First-principles data

When MoVC (space group P3m1, trigonal) is calculated with DFT-r2SCAN, the calculated E_g is 0.0 eV. Experimentally, MoVC (hexagonal) has a band gap of 0 eV (a metal, no gap).
When BSb (space group P63/mmc) is calculated with DFT (LDA), the calculated E_g is 0.0 eV.
When MgHgZn2O4 (space group P3m1) (+2.25% shear strain between [0001] and [1-100]) is calculated with r2SCAN0, the calculated E_g is 1.8 eV.
When LaTaO4 (space group P-4m2) (on the lattice of YTaO4) is calculated with HSE06@PBE, the calculated E_g is 3.6 eV.
When LaBiIn2O6 (space group P-3m1, trigonal) (-2.4% (0001) biaxial strain) is calculated with PBEsol0, the calculated E_g is 3.0 eV.
When hexagonal sodium antimonide (space group P63/mmc, hexagonal) (-1.2% (11-20) biaxial strain) is calculated with HSE06@PBE, the calculated E_g is 1.1 eV. In the lab, Na3Sb (hexagonal, Na3As type, P63/mmc) shows a band gap of 1.1 eV (n-type).
When Ge2ZrHfO6 (space group P4/mmm, tetragonal) is calculated with DFT-PBE, the calculated E_g is 1.4 eV.
When GaSc3O6 (space group R-3, rhombohedral) (at 12 GPa) is calculated with DFT-PBEsol, the calculated E_g is 4.2 eV.
When HfO2 (space group Pca21) (+3% biaxial strain in the (001) plane) is calculated with HSE06@PBE, the calculated E_g is 6.3 eV. Measurements on unstrained HfO2 (monoclinic, P21/c) find a band gap of 5.8 eV.
We ran DFT-PBE on NiPdIn2 (space group C2/m, monoclinic) and found that its calculated E_g is 0.0 eV.
When InGaS2 (space group P-6m2, hexagonal) (in the unit cell of InGaSe2) is calculated with r2SCAN+D3(BJ), the calculated E_g is 0.9 eV.
When Sr2HfSnO6 (space group I4/m, tetragonal) is calculated with DFT-r2SCAN, the calculated E_g is 5.0 eV.
We ran DFT-PBEsol on Na2CdGe (space group F-43m, cubic) and found that its calculated E_g is 0.0 eV.
When LiBaF3 (space group Pm-3m) is calculated with HSE06@PBE, the calculated E_g is 8.9 eV. As measured, it has an optical gap of 10.08 eV (single crystal, VUV absorption edge).
When B6N5Sb (space group Cm) is calculated with SCAN, the calculated E_g is 0.0 eV.
When TaWS2Te2 (space group P-6m2) is calculated with optB86b-vdW, the calculated E_g is 0.0 eV.
When La2Zr2O7 (space group Fd-3m) is calculated with SCAN, the calculated E_g is 4.5 eV.
We ran GW (G0W0 from PBEsol) on Y2O2Te (space group I4/mmm) and found that its calculated E_g is 2.0 eV.
When FeCo2Ni (space group P4/mmm, tetragonal) is calculated with MS2, the calculated E_g is 0.0 eV.
When AuCu5Sn6 (space group P-3m1, trigonal) (+1.5% (10-10) biaxial strain) is calculated with DFT-PBEsol, the calculated E_g is 0.0 eV.
When zirconium disulfide (ZrS2) (space group P21/c, monoclinic) (uniaxially strained by +1.5% along [001]) is calculated with GFN1-xTB (tight binding), the calculated E_g is 0.7 eV. Experimentally, unstrained ZrS2 (1T, P-3m1) has a band gap of 1.68 eV.
When rhombohedral BiAlO3 (space group R3c, rhombohedral) (uniaxial ε_[0001] = +2.4%, ε_⊥ = 0) is calculated with vdW-DF2, the calculated E_g is 3.0 eV.
We ran GFN1-xTB (tight binding) on a nanosheet of MoW3S2Se6 (+3% in-plane biaxial strain) and found that its calculated E_g is 1.4 eV.
We ran PBE+D3(BJ) on In4Ga4P5As3 (space group Cm, monoclinic) (uniaxially strained by +1.6% along [010]) and found that its calculated E_g is 0.4 eV.
When In2GaAlP4 (space group R3m, rhombohedral) is calculated with r2SCANh, the calculated E_g is 1.9 eV. As measured, Al0.25Ga0.25In0.5P (alloy, F-43m) has a band gap of 2.25 eV (disordered alloy, at direct-indirect crossover composition).
When Sr2YTaF12 (space group C222, orthorhombic) is calculated with DFT (LDA), the calculated E_g is 4.5 eV.
We ran DFT-HSE06 on CaSn2ZnO4 (space group P4mm, tetragonal) (at 2 GPa) and found that its calculated E_g is 1.9 eV.
When Mn4SiGe3 (space group R3, rhombohedral) ((11-20)-plane biaxial strain: +3%, cell clamped out of plane) is calculated with DFT-PBE, the calculated E_g is 0.0 eV.
We ran AM05 on tin carbide (SnC) (space group P63/mmc, hexagonal) and found that its calculated E_g is 0.0 eV.
When Mo3Zr2N5 (space group R-3m, rhombohedral) (in the unit cell of Hf3Zr2N5) is calculated with DFT (LDA), the calculated E_g is 0.0 eV.
When GeBi3SbTe7 (space group P3m1, trigonal) (+2.4% (0001) biaxial strain) is calculated with HSE06@PBE, the calculated E_g is 0.6 eV.
When GeZrO4 (space group P-4m2, tetragonal) is calculated with HSE03, the calculated E_g is 2.1 eV.